First-principles data

With optB88-vdW, we obtain for WTiS2Te2 (space group P-6m2) a volume of 22.7 Å³/atom.
With PBE, we obtain for strontium titanium hafnium oxide (Sr3Ti2HfO9) (space group No. 123) a hole mass (harmonic mean over directions) of 1.443 m_e.
Calculations on FeCo2B (space group Pnma) with PBE yield a largest spin moment on one atom of 2.400 μB.
With rev-vdW-DF2, we obtain for Sn2Si4C5Ge (space group No. 156) a lattice constant a of 3.167 Å, a lattice constant c of 19.33 Å, a density of 4.771 g/cm³, a mean distance to the nearest neighbour of 1.999 Å, a shortest distance from Si to its first shell of neighbours of 1.884 Å and a longest distance from Si to its first shell of neighbours of 1.935 Å.
Calculations on a two-dimensional structure of molybdenum rhenium sulfide (MoReS4) (isotropic in-plane strain of -1.6%) with optB88-vdW yield a density of states within about 0.2 eV of the Fermi level of 0.505 states/eV per atom.
With GLLB-SC, we obtain for ordered Mg0.5Zn0.5Se (space group No. 160) an electron effective mass of 0.17 m_e.
Calculations on erbium europium palladium boride (ErEuPd8B2) (space group No. 191) with PBE+U (remark: 4f levels left out) yield a theoretical gap between filled and empty bands at the mesh's k-points, which can be wider than the band gap (0 if under 0.1 eV) of 0.00 eV.
With GFN1-xTB (tight binding), we obtain for gallium aluminum phosphide (Ga2AlP3) (space group No. 156) a volume of 22.1 Å³/atom.
Experimentally, RuO2 (P42/mnm) has a formation enthalpy of -72.8 kcal/mol (298 K). Calculations on ruthenium oxide (RuO2) (space group No. 205) with LAK (remark: doubtful: it includes the strain energy of another functional's geometry) yield a formation energy of -1.25 eV/atom.
Calculations on Cd3SeTe2 (space group P3m1) (-2.4% uniaxial strain along [0001]) with LDA yield a theoretical smallest direct gap of 0.287 eV.
Calculations on ZrTi3N4 (space group Cmmm) (-1.6% biaxial strain in the (001) plane) with GFN1-xTB (tight binding) yield an energy relative to the unstrained cell of 6.353 meV/atom and a mean in-plane stress, positive in tension of -7.250 GPa.
Calculations on a two-dimensional structure of As with r2SCAN (remark: doubtful: it relaxed to a cell whose proportions differ from the given one's by over 8%) yield a theoretical band gap of 1.13 eV.
Experimentally, Cs3AlF6 (Fm-3m) has a volume of 20.26 Å³/atom (diffraction). With PBEsol, we obtain for cubic Cs3AlF6 (space group No. 225) a volume of 19.6 Å³/atom.
Calculations on tin germanide (SnGe13) (space group No. 8) with GFN1-xTB (tight binding) yield a bulk modulus of 69 GPa.
Experiment gives NaNbO3 (Pbcm) a smallest direct gap of 4.45 eV (295 K, spectroscopic ellipsometry). Calculations on T1-phase NaNbO3 with HSE06@PBE yield a theoretical smallest direct gap of 3.551 eV.
With revPBE, we obtain for a two-dimensional structure of InAsSTe2 (lattice parameters set to InSbSTe2 values) a theoretical band gap of 0.42 eV.
Experimentally, Sn3N4 (γ, spinel, Fd-3m) has a shear modulus of 64 GPa (nanoindentation). With PBE+D3, we obtain for beta-Sn3N4 (remark: doubtful) a shear modulus (Hill average) of 35.55 GPa, a Young's modulus (Hill average) of 95.66 GPa, an elastic constant C11 of 140.5 GPa, an elastic constant C12 of 96.73 GPa, an elastic constant C13 of 54.79 GPa and an elastic constant C33 of 239.7 GPa.
With LDA, we obtain for a two-dimensional structure of ordered Ge0.5Sn0.5Se2 (isotropic in-plane strain of +1.6%) a lowest optical phonon at the zone centre (negative if imaginary) of 63.83 cm⁻¹.
Calculations on potassium magnesium scandium nitride (KMgScN2) (space group No. 115) (uniaxial [001] strain of +2.4%) with PBE+rVV10L yield a theoretical band gap of 1.36 eV.
Calculations on TlInSSe (space group No. 123) with r2SCAN yield a density of states within about 0.2 eV of the Fermi level of 0.472 states/eV per atom and a mean Fermi velocity of 7.487 10⁵ m/s.
With PET-MAD-S 1.6 (machine-learned potential), we obtain for the Li-Cu-In compound LiCu3In2 (space group No. 164) a shear modulus (Hill average) of 12.93 GPa, a Young's modulus (Hill average) of 36.35 GPa, an elastic constant C11 of 70.38 GPa, an elastic constant C12 of 61.97 GPa, an elastic constant C13 of 48.27 GPa and an elastic constant C33 of 132.5 GPa.
Calculations on CuO (space group P42/mmc) (on the lattice of AgO) with PBEsol yield a density of states within about 0.2 eV of the Fermi level of 0.624 states/eV per atom and a mean Fermi velocity of 2.746 10⁵ m/s.
Calculations on K4P3Br3 (space group No. 8) with PBE+D4 yield a volume of 38.7 Å³/atom.
Calculations on cobalt oxide (CoO) (space group No. 194) with PBEsol yield a magnetic moment of 0.00 μB/atom.